Calculations on CaPbO3 in C2/m with r2SCAN yield a static dielectric constant κ of 12.4. Calculations on Al1 Au3 Rh2 S6 in C2/m, No. 12 with r2SCAN yield a frequency of the highest optical mode at Γ in the computed cell of 443.5 cm⁻¹ and a mixing enthalpy with respect to R-3m AuRhS2 and R-3m AuAlS2 of -26.06 meV/atom. Calculations on Cd8S3SeTe4 in P3m1 with LC-ωPBE yield a computed Eg^dir of 5.553 eV. With HSE12, we obtain for Ag1 Br1 I2 K2 in Immm, No. 71 (same cell size and shape as K2NaI2Br) a computed electronic band gap of 3.61 eV. Calculations on Ni4 W1 in I4/m, No. 87 (+2.4% uniaxial deformation along [110]) with HSE06 yield a mean atomic volume of 11.4 Å3/atom. In the lab, unstrained Ni4 W1 (I4/m) shows a volume of 11.67 Å³/atom (diffraction). Calculations on As3 In7 P2 Sb2 in R3m, No. 160 with GFN1-xTB (tight binding) yield a mean atomic volume of 29.3 Å3/atom. With PBEsol, we obtain for VMo3 in Immm a mean atomic volume of 14.7 Å3/atom. Calculations on AlB2N3 in Cmc21 (+2% biaxial strain in the (001) plane) with vdW-DF-C09 yield a computed Eg^dir of 4.316 eV. With BEEF-vdW, we obtain for PdTe2 in P-3m1 a DOS near EF (about ±0.2 eV) of 0.504 states/eV per atom and a Fermi velocity averaged over the Fermi surface of 6.357 10⁵ m/s. With HSE06, we obtain for Be2 S1 Se1 in Cmmm, No. 65 an average distance from Se to its 4 nearest neighbors of 2.224 angstrom. With PBEsol, we obtain for Be3 Hg1 S2 Se2 in Pmm2, No. 25 a mean atomic volume of 17.9 Å3/atom. With r2SCAN, we obtain for Ga1 P1 Sc2 in Cmcm, No. 63 a DOS near EF (about ±0.2 eV) of 0.485 states/eV per atom. Calculations on magnesium metastannate in C2/m, No. 12 with HSE06 yield a computed Eg^dir of 3.967 eV. With r2SCAN+D3(BJ), we obtain for KClF6 in R-3 a harmonic average of the effective mass of holes over crystal directions of 4.043 m₀. Calculations on In3Al2NSb4 in R3m with PET-OMAD-S (machine-learned potential) yield an elastic stiffness c44 of 16.54 GPa, an isotropic Poisson ratio (VRH) of 0.361, a speed of sound (longitudinal, polycrystalline) of 3.631 km/s, a speed of sound (shear waves, polycrystal) of 1.694 km/s and a θD^el of 186.9 K. Calculations on Hf1 Ni6 Sc3 Zr2 in C2/m, No. 12 (+1% biaxial strain parallel to (001)) with r2SCAN yield a wavenumber of the lowest-lying optical phonon at the Brillouin zone centre (negative if imaginary) of -35.36 cm⁻¹.